DFT results

GGA-PBEsol predicts that MgCdSi2As4 (Ama2, orthorhombic) has a calculated band gap of 0.00 eV. DFT-LDA predicts that Ti3MoSi4 (Pm, monoclinic) (-4.5% equibiaxial strain in (001)) has a calculated band gap of 0.00 eV. HSE predicts that In2PAs (Pm) (+1% biaxial strain in the (100) plane) has a calculated band gap of 0.77 eV. vdW-DF-cx predicts that stannite-type Cu2CoSnSe4 has a calculated band gap of 0.00 eV. GGA-PBEsol predicts that WMoRuCu (Pmm2, orthorhombic) (at a pressure of 5 GPa) has a calculated band gap of 0.00 eV. HSE12 gives IrCo6Ti5 (Cmmm) (on the lattice of IrCo6Ni5) a calculated band gap of 0.00 eV. PBEsol+DMFT predicts that SmYCo (Immm, orthorhombic) (-1% equibiaxial strain in (100)) (remark: 4f levels left out) has a calculated band gap of 0.00 eV. DFT-LDA gives C52H46S4 (P-1, triclinic) a calculated band gap of 1.83 eV. mBEEF gives ZrRu5Si4 (P4/mmm, tetragonal) ([001]–[100] shear strain: +1.12%) a calculated band gap of 0.00 eV. HSE06+D3(BJ) gives C8H10N2O3 (Cc, monoclinic) (at a pressure of 4 GPa) a calculated band gap of 3.33 eV. GGA-PBEsol gives Hf3NbC3N (Amm2) a calculated band gap of 0.00 eV. HSE predicts that CuHfNS (R-3m) has a calculated band gap of 1.82 eV. MGGAC predicts that Fe4STe3 (P4mm, tetragonal) (+4.5% equibiaxial strain in (001)) has a calculated band gap of 0.00 eV. optB88-vdW predicts that In2PbCl2Br2 (C2/m, monoclinic) ((001) in-plane biaxial strain of +2.4%, no out-of-plane cell relaxation) has a calculated band gap of 1.88 eV. HSE06@PBE predicts that Zn2CdTe3 (Cmc2_1, orthorhombic) has a calculated band gap of 1.82 eV. HSE gives In5AlN4As2 (P3m1, trigonal) (same cell size and shape as In5AlN4P2) a calculated band gap of 0.00 eV. HSE predicts that NiO2 (I4_1/amd, tetragonal) has a calculated band gap of 0.00 eV. DD-PBE0 predicts that K5Br4I (C2/m) has a calculated band gap of 6.55 eV. r2SCAN+rVV10 predicts that C6H10N4O (P-1) has a calculated band gap of 4.22 eV. HSE gives Cd2Ga2O5 (R3m, rhombohedral) (same cell size and shape as Cd2In2O5) a calculated band gap of 1.20 eV. Experimentally, CeNbO4 (C2/c) has a band gap of 3.25 eV (monoclinic fergusonite, powder, 300 K, diffuse reflectance). GGA-PBEsol gives CeNbO4 (C2/c) a calculated band gap of 0.00 eV. WC predicts that cubic perovskite CaVO3 has a calculated band gap of 0.00 eV. HSE06+D3(BJ) gives C6H4Br2O2S (Pc, monoclinic) ((001) in-plane biaxial strain of +2%, no out-of-plane cell relaxation) a calculated band gap of 4.08 eV. HSE predicts that Ti4O5 (I4/m) (-2% biaxial strain in the (001) plane) has a calculated band gap of 0.00 eV.